Crystal  Space group  Case  Method  Remark  Result  experiment
marcasite-type CoSb2  -  -  PET-MAD-S 1.6 (machine-learned potential)  -  average volume per atom 20.2 Å³ per atom  -
GaAsP2Se6  No. 4  -  DFT (r2SCAN)  -  mh* (harmonic average over directions) 0.651 m_e  -
Al8Se7S  Pm  -  DFT (LDA)  -  ΔEf -0.75 eV per atom  -
ordered Hf0.5Zr0.5Si  No. 26  +0.8% isotropic strain within the (010) plane  SevenNet-l3i5 (machine-learned potential)  -  strain energy Es 1.759 meV per atom; mean in-plane stress (negative in compression) 1.996 GPa  -
1T-TaS2  No. 164  at a pressure of 8 GPa  DFT (LDA)  -  min. optical phonon freq. at Γ (imag. as negative) 256.1 cm⁻¹  -
hexagonal close-packed Zn  -  -  DFT (PBEsol)  -  theoretical density 7.643 g/cc; mean NN distance 2.615 Å; unit-cell parameter a 2.615 Å; cell length c 4.796 Å; average Zn-site bond length (6 nearest neighbors) 2.615 Å  density = 7.14 g/cm³ (distorted hcp, 298 K), a = 2.665, c = 4.947 Å (293 K)
MnCo3O6  No. 65  -  PBE+U  -  ΔEf -1.40 eV per atom  -
GeGa2Sb2Te7  No. 164  -  DFT (LDA)  doubtful  DOS within ~0.4 eV of EF 0.308 states/eV per atom  -
BaCaYBiO6  No. 216  -  MACE-MPA-0 (machine-learned potential)  without LO-TO splitting  ω_max(Γ) 733 cm⁻¹  -
HgBr  No. 186  -  rev-vdW-DF2  -  ΔEf -0.23 eV per atom  Hg2Br2 (I4/mmm): formation enthalpy = -204.2 kJ/mol (single crystal, 298 K)
MoSSe  -  two-dimensional crystal  rSCAN  -  computed electronic band gap 0.00 eV  -
Pd3Fe  No. 221  keeping the Co3Fe lattice  DFT (PBEsol)  -  DOS within ~0.2 eV of EF 1.024 states/eV per atom; mean Fermi speed 3.237 10⁵ m/s; degree of spin polarisation around EF -47.95 %; largest local spin magnetic moment μ_spin 2.743 μ_B  unstrained Pd3Fe (Cu3Au type, Pm-3m): ordered moment = 2.73 μB (for Fe, 300 K, neutron diffraction and magnetization)
LaSF  P4/nmm  -  GW (G₀W₀@PBE)  -  computed direct gap Eg,dir 2.673 eV  band gap = 2.71 eV (powder, diffuse reflectance)
ordered InP0.4As0.6  No. 44  -  GFN1-xTB (tight binding)  -  min. optical phonon freq. at Γ (imag. as negative) 21.71 cm⁻¹  -
BaTi2SnS6  No. 123  at a pressure of 2 GPa  DFT (PBE)  doubtful  DOS within ~0.2 eV of EF 0.247 states/eV per atom  -
TiSi3C4  No. 156  -  hybrid DFT (HSE06)  -  computed direct gap Eg,dir 1.811 eV  -
cubic HfO2  Fm-3m  -  DFT (PBE)  -  electron band mass 0.85 m_e  -
tausonite (SrTiO3)  -  -3% isotropic strain within the (111) plane  PET-OMAD-S (machine-learned potential)  -  average volume per atom 11.3 Å³ per atom  unstrained SrTiO3 (Pm-3m): volume = 11.85 Å³/atom (diffraction)
ordered Ta0.5Nb0.5O2  No. 14  -  LAK  -  DOS within ~0.4 eV of EF 0.393 states/eV per atom  -
Ba3ZrTi2O9  No. 123  -  DFT (PBEsol)  -  average volume per atom 13.3 Å³ per atom  -
ordered Hf0.5Zr0.5O2  No. 4  -1.2% isotropic strain within the (001) plane  CHGNet 0.3.0+D3(BJ) (machine-learned potential)  -  strain energy Es 2.890 meV per atom; mean in-plane stress (negative in compression) -3.533 GPa  -
ScInAl2N4  I-4  -2% biaxial strain in the (001) plane  DFT (PBEsol)  -  min. optical phonon freq. at Γ (imag. as negative) 178.1 cm⁻¹; relative permittivity εr (electronic contribution, averaged over directions) 5.983; n∞ (orientational average) 2.446; birefringence Δn (ne − no) -0.051  -
rhombohedral CsGeBr3  No. 160  +1% isotropic strain within the (0001) plane  DFT (PBE)  -  lattice strain perpendicular to the (0001) planes -1.131 %  -
ordered PtGe0.5Si0.5  No. 51  +1% isotropic strain within the (001) plane  DFT (r2SCAN)  -  unit-cell parameter a 4.999 Å; lattice parameter b 5.005 Å; cell length c 4.962 Å; theoretical density 13.13 g/cc; mean NN distance 2.456 Å; minimum distance from Ge to its nearest neighbors 2.455 Å  -